Calculated properties

triclinic Y2MgNSe2F [P-1]
functional: DFT (r2SCAN)
formation energy: -2.4 eV per atom

rhombohedral AlF3 [R-3]
functional: DFT (r2SCAN)
formation energy: -3.7 eV per atom
measured: AlF3 (R-3c): formation enthalpy -1510 kJ/mol (298 K, Kubaschewski thermochemical tables)

CaZn3Ti4O12 [Im-3]
functional: DFT (r2SCAN)
formation energy: -2.8 eV per atom

orthorhombic ordered ZrGe0.5Si1.5 [Amm2]
functional: DFT (r2SCAN)
formation energy: -0.6 eV per atom

Nb2Cu [Fmmm]
functional: DFT (r2SCAN)
formation energy: 0.0 eV per atom

monoclinic Mg30SiTe32 [Cm]
functional: r2SCAN+rVV10
formation energy: -1.0 eV per atom

tetragonal Fe6AlSn [P4/mmm]
functional: DFT (r2SCAN)
formation energy: 0.0 eV per atom

tetragonal Ru3Al2Si2 [I4/mmm]
functional: DFT (r2SCAN)
formation energy: -0.8 eV per atom

orthorhombic PtRuP8F24 [Cmm2]
functional: HSE06+D3
formation energy: -2.4 eV per atom

orthorhombic Y2ThSiON4 [Cmc21]
functional: DFT (r2SCAN)
formation energy: -2.0 eV per atom

CaSc8Pt10 [I4/m]
functional: DFT (r2SCAN)
formation energy: -1.2 eV per atom

tetragonal SrMg2Si2 [I4/mmm]
functional: DFT (r2SCAN)
formation energy: -0.4 eV per atom

orthorhombic VMnP [Pnma]
functional: r2SCAN+rVV10
formation energy: -0.8 eV per atom

tetragonal Rh4CdZnTe2 [I4/mmm]
functional: DFT (r2SCAN)
formation energy: -0.2 eV per atom

monoclinic NaGdPd14S16 [C2]
functional: DFT (r2SCAN)
formation energy: -0.6 eV per atom

monoclinic Pb2Ti3O8 [C2/m]
functional: DFT (r2SCAN)
formation energy: -2.7 eV per atom

orthorhombic Lu6Hf3N10 [Cmc21]
functional: DFT (r2SCAN)
formation energy: -2.0 eV per atom

hexagonal Na2Li2Mg2Sn6B9N9Se16 [P-6m2]
functional: HSEsol
formation energy: -1.0 eV per atom

rhombohedral Cs4BaCl6 [R-3c]
functional: DFT (r2SCAN)
formation energy: -2.4 eV per atom

triclinic Ba19Se21 [P-1]
functional: r2SCAN+rVV10
formation energy: -2.2 eV per atom

trigonal Cd19Te15Se4 [P3]
functional: r2SCAN+rVV10
formation energy: -0.5 eV per atom

monoclinic Bi9Te13 [Cm]
functional: r2SCAN+rVV10
formation energy: -0.2 eV per atom

tetragonal ZrRh2SnSb2 [P-42m]
functional: r2SCAN+rVV10
formation energy: -0.7 eV per atom

tetragonal Ni5GaAs [P4/mmm]
functional: DFT (r2SCAN)
formation energy: -0.3 eV per atom